First-principles data

At the DFT (PBEsol) level, RuMn2C6As6 (space group P-31m) shows a magnetic moment of 0.67 μ_B/atom. According to DFT (PBEsol), BiOsBa2O6 (space group R-3) (remark: not the ground state; without LO-TO splitting) has an ω_max(Γ) of 716 1/cm. According to DFT (PBEsol), GaPdLa2 (space group Amm2) has a mean atomic volume of 25.5 Å^3/atom. At the DFT (PBEsol) level, Rb2MnGeS4 (space group I-42m) shows a G_Hill of 14.21 GPa, a polycrystalline Young's modulus (Hill) of 36.25 GPa, an ω_max(Γ) of the simulation cell of 380.2 1/cm, a largest single-site spin moment (m_max) of 4.180 Bohr magnetons, a Poisson's ratio (Hill) of 0.276 and a polycrystalline longitudinal elastic wave velocity vl of 3.579 km/s. At the DFT (PBEsol) level, CdNaCsS2 (space group I-4m2) shows a single-crystal elastic constant C13 of 12.89 GPa, a single-crystal elastic constant C33 of 34.10 GPa, a single-crystal elastic constant C44 of 8.21 GPa, a Poisson's ratio (Hill) of 0.272, a polycrystalline longitudinal elastic wave velocity vl of 3.184 km/s and a polycrystalline transverse sound velocity of 1.782 km/s. At the DFT (r2SCAN) level, PtTe2 (space group Pa-3) (remark: doubtful: the k-mesh, or the interpolation on it, may be too coarse) shows a mean linear thermal expansivity at 300 K of 12.27 ×10⁻⁶ K⁻¹ and a Grüneisen parameter at 300 K of 2.172. Experimentally, PtTe2 (Cd(OH)2 type, P-3m1) has a linear thermal expansion coefficient of 27 10⁻⁶/K (powder, along c, 293 to 864 K, high-temperature X-ray diffraction). At the DFT (r2SCAN) level, ZnAg2SiSe2S2 (space group C2) shows a mean atomic volume of 22.4 Å^3/atom. According to DFT (LDA), ZnMgO2 (space group Pmmn) ((100)-plane biaxial strain: +2%) has a theoretical E_gap of 2.28 eV. Experimentally, ZnMgO2 (alloy, P63mc) has a band gap of 4.5 eV (film). According to Hartree-Fock, Hg5Se4Te (space group R3m) has a theoretical minimum direct band gap of 4.827 eV. At the DFT (PBEsol) level, B5Bi2As2Sb (space group R3m) (-1% biaxial strain in the (0001) plane) shows a wavenumber of the lowest-lying optical phonon at the Brillouin zone centre (negative if imaginary) of 49.68 1/cm. At the DFT (r2SCAN) level, TiTaW2 (space group Pmmm) shows a theoretical E_gap of 0.00 eV. According to r2SCAN+D3(BJ), CdNSe2S (space group P-1) has a ΔHf of 0.15 eV atom⁻¹. According to TASK, Sb2S2Te (space group R-3m) has a hole conductivity effective mass (directional harmonic mean) of 0.440 m_e. At the DFT (PBEsol) level, In6Ir (space group P4/mmm) ((110) in-plane biaxial strain of +3%, no out-of-plane cell relaxation) shows a density of electronic states g(E) within roughly 0.2 eV on either side of the Fermi level of 0.493 states/eV per atom and a mean in-plane normal stress in the tension-positive convention of 3.212 GPa. According to DFT (r2SCAN), Mo4Nb2TaTi (space group R-3m) has an intrinsic resistivity at 300 K of 13.2 micro-ohm cm. According to DFT (PBEsol), WTiSi2C4 (space group P3m1) (remark: without LO-TO splitting) has an ω_max(Γ) of 761 1/cm. According to rVV10, SnHfSe2Te2 (space group P-3m1) has a ΔHf of -0.53 eV atom⁻¹. According to hybrid DFT (HSE06), ZrSc2MgO (space group P4/mmm) (remark: without LO-TO splitting) has an ω_max(Γ) of 454 1/cm. At the optB86b-vdW level, Ru2MnNb (space group P4/mmm) shows a density of electronic states g(E) within roughly 0.2 eV on either side of the Fermi level of 0.566 states/eV per atom, an avg. Fermi velocity vF of 3.761 10⁵ m/s, a spin polarization near the Fermi level of 43.80 % and a largest single-site spin moment (m_max) of 3.279 Bohr magnetons. At the DFT (r2SCAN) level, Al2PBi (space group I-42d) (under uniaxial strain of -3% in the [001] direction) shows a theoretical minimum direct band gap of 0.981 eV. At the DFT (r2SCAN) level, Cd2Cu2Ba2S5 (space group C2/m) (under uniaxial strain of -1% in the [001] direction) shows a theoretical minimum direct band gap of 1.494 eV. In experiments on unstrained Cd2Cu2Ba2S5 (C2/m), the band gap is 2.21 eV (UV-vis diffuse reflectance). At the r2SCAN+D3(BJ) level, PtS2Cl6 (space group P-1) (at a pressure of 6 GPa) shows a mean atomic volume of 20.5 Å^3/atom. At the DFT (PBEsol) level, Zn2SnSiBiAs3 (space group P1) shows a wavenumber of the lowest-lying optical phonon at the Brillouin zone centre (negative if imaginary) of 49.95 1/cm. According to DFT (LDA), alpha-PbO2-type SnO2 (space group Pbcn) (remark: doubtful: it includes the strain energy of another functional's geometry) has a ΔHf of -2.09 eV atom⁻¹. When SnO2 (tetragonal, P42/mnm) is measured, the formation enthalpy is -580.7 kJ/mol (298 K).